Calculated properties

Task: estimate the r2SCAN+rVV10 result for orthorhombic CoB (001)/orthorhombic TiSi (110).
Answer: interface separation energy 3.69 J/m², closest atomic contact across the interface 2.00 angstrom and ΔΦ (CoB relative to TiSi) 0.759 eV

Task: estimate the r2SCAN+rVV10 result for bct In (101)/cubic YB6 (111).
Answer: interface separation energy 0.983 J/m², closest atomic contact across the interface 2.56 angstrom and ΔΦ (In relative to YB6) -0.252 eV

Q: What does r2SCAN+rVV10 give for CrB-type TaB (010)/rhombohedral TlSbTe2 (10-14)?
A: The closest atomic contact across the interface is 2.80 angstrom and the interface dipole is -0.118 eV.

Q: What does r2SCAN+rVV10 give for cubic CaO (100)/rhombohedral GaBO3 (10-14)?
A: The interface separation energy is 0.717 J/m², the closest atomic contact across the interface is 1.89 angstrom and the interface dipole is -1.51 eV.

Task: estimate the DFT-r2SCAN result for the (111) surface of Cu27Ag13 in P1.
Answer: γ_surf 1.30 J/m²

Task: estimate the r2SCAN+rVV10 with HSE06 band edges result for Pbam Ti9Se2(010) on C2/c GdNbO4(110) (remark: this method failed a lab check: a barrier's change between two metals on one substrate; 4f levels left out).
Answer: n-type barrier height 1.07 eV and p-type barrier height 4.12 eV

Q: What does r2SCAN+rVV10 give for P43212 Y2Ge2O7(100) on P63/mmc MoTe2(0001)?
A: The interface separation energy is 0.387 J/m², the closest atomic contact across the interface is 2.75 angstrom and the interface dipole is 0.341 eV.

Q: What does a dielectric-dependent hybrid with spin–orbit coupling give for the β-Ga2O3/β-AlGaO3 heterojunction grown on β-Al0.5Ga1.5O3(010)?
A: The conduction band discontinuity ΔEc (positive if higher in β-AlGaO3) is 1.10 eV, the theoretical Eg(β-Ga2O3) is 5.16 eV and the theoretical Eg(β-AlGaO3) is 6.26 eV.

Task: estimate the r2SCAN+rVV10 result for bct In (001)/tetragonal TiAl3 (101), lattice match 4.
Answer: interface separation energy 2.24 J/m², closest atomic contact across the interface 2.76 angstrom and ΔΦ (In relative to TiAl3) -0.350 eV

Q: What does r2SCAN+rVV10 give for face-centered cubic Rh (111)/hexagonal C (0001)?
A: The interface separation energy is 0.687 J/m², the closest atomic contact across the interface is 2.31 angstrom and the ΔΦ (Rh relative to C) is 0.827 eV.

Task: estimate the r2SCAN+rVV10 with HSE06 band edges result for a monoclinic Ba3P14 (010)/cubic RbHgF3 (100) stack.
Answer: valence band discontinuity ΔEv (positive if higher in Ba3P14) 1.33 eV and conduction band discontinuity ΔEc (positive if higher in Ba3P14) 1.54 eV

Task: estimate the DFT-r2SCAN result for AuCu3-type YSn3 in Pm-3m.
Answer: formation enthalpy -0.40 eV atom⁻¹
Experimentally, YSn3 (Pm-3m) has a formation enthalpy of -209.2 kJ/mol (calorimetry).

Task: estimate the r2SCAN+rVV10 result for Fm-3m K2Te(111) on R-3c Cr2O3(0001).
Answer: interface separation energy 0.755 J/m², closest atomic contact across the interface 2.50 angstrom and interface dipole 0.146 eV

Task: estimate the r2SCAN+rVV10 result for Bi (0001) deposited on V-ended V2AlC (0001).
Answer: work of interfacial separation per unit area 1.73 J/m², Young's contact angle 0 ° and interfacial spacing d 2.46 angstrom

Task: estimate the r2SCAN+rVV10 result for body-centered cubic Nb (110)/cubic ZrO2 (111).
Answer: closest atomic contact across the interface 2.19 angstrom and interface dipole 0.662 eV

Q: What does r2SCAN+rVV10 with HSE06 band edges give for an orthorhombic LaScO3 (001)/tetragonal SnO2 (100) stack, lattice match 2?
A: The valence band discontinuity ΔEv (positive if higher in LaScO3) is -0.0743 eV and the conduction band discontinuity ΔEc (positive if higher in LaScO3) is 2.91 eV.

Task: estimate the r2SCAN+rVV10 result for MAX-phase Zr2InN (10-10)/cubic Ca3SnO (110).
Answer: closest atomic contact across the interface 2.71 angstrom and interface dipole 1.63 eV

Q: What does r2SCAN+rVV10 give for I41md TaAs(103) on Fm-3m Au(100), fit 3?
A: The interface separation energy is 1.93 J/m², the closest atomic contact across the interface is 2.53 angstrom and the ΔΦ (TaAs relative to Au) is -0.274 eV.

Q: What does r2SCAN+rVV10 give for P63/mmc Ti3Al(10-10) on I41/a NbO2(100) (remark: this method failed a lab check: work of separation)?
A: The interface separation energy is 3.57 J/m².

Q: What does r2SCAN+rVV10 give for R-3 ZnSnF6(01-12) on F-43m BN(110)?
A: The interface separation energy is 0.790 J/m², the closest atomic contact across the interface is 1.45 angstrom and the interface dipole is 0.868 eV.

Task: estimate the r2SCAN+rVV10 result for hexagonal NbSe2 (0001)/tetragonal MnPd (110).
Answer: closest atomic contact across the interface 2.50 angstrom and ΔΦ (NbSe2 relative to MnPd) 1.63 eV

Task: estimate the r2SCAN+rVV10 with HSE06 band edges result for a 4H SiC (10-10)/tetragonal ZnF2 (110) stack.
Answer: valence band discontinuity ΔEv (positive if higher in SiC) 3.24 eV and conduction band discontinuity ΔEc (positive if higher in SiC) 0.230 eV

Task: estimate the r2SCAN+rVV10 result for cubic VN (100)/cubic CdS (100) (remark: this method failed a lab check: work of separation).
Answer: interface separation energy 0.859 J/m²

Task: estimate the r2SCAN+rVV10 result for hexagonal ScB2 (10-11)/face-centered cubic Au (111).
Answer: interface separation energy 2.57 J/m², closest atomic contact across the interface 2.22 angstrom and ΔΦ (ScB2 relative to Au) -1.36 eV

Q: What does r2SCAN+rVV10 with HSE06 band edges give for a β-SiB3 (100)/B3 AlSb (100) stack, lattice match 2?
A: The valence band discontinuity ΔEv (positive if higher in SiB3) is -0.336 eV and the conduction band discontinuity ΔEc (positive if higher in SiB3) is 0.299 eV.

Task: estimate the r2SCAN+rVV10 result for orthorhombic CaZrO3 (010)/tetragonal CuGaS2 (101).
Answer: interface separation energy 0.851 J/m², closest atomic contact across the interface 1.83 angstrom and interface dipole -0.598 eV

Q: What does DFT-r2SCAN give for Zr5Ge3 in P63/mcm, No. 193?
A: The magnetization M is 0.00 μ_B/atom.

Q: What does r2SCAN+rVV10 with HSE06 band edges give for a cubic C (100)/cubic BaTe (100) stack?
A: The valence band discontinuity ΔEv (positive if higher in C) is -1.04 eV and the conduction band discontinuity ΔEc (positive if higher in C) is 2.22 eV.

Task: estimate the r2SCAN+rVV10 result for rhombohedral RhF3 (10-14)/cubic CaO (100).
Answer: interface separation energy 1.36 J/m², closest atomic contact across the interface 1.99 angstrom and interface dipole 3.42 eV

Task: estimate the r2SCAN+rVV10 result for trigonal ZrTe2 (0001)/trigonal La2O3 (01-11), lattice match 2 (remark: this method failed a lab check: work of separation).
Answer: interface separation energy 0.391 J/m²

Task: estimate the r2SCAN+rVV10 with HSE06 band edges result for a cubic ZnTe (110)/wolframite-type InNbO4 (110) stack.
Answer: valence band discontinuity ΔEv (positive if higher in ZnTe) 2.74 eV and conduction band discontinuity ΔEc (positive if higher in ZnTe) -0.0945 eV

Task: estimate the r2SCAN+rVV10 result for P21/c TaON(100) on 4H SiC(11-20).
Answer: interface separation energy 3.60 J/m², closest atomic contact across the interface 1.65 angstrom and interface dipole 0.189 eV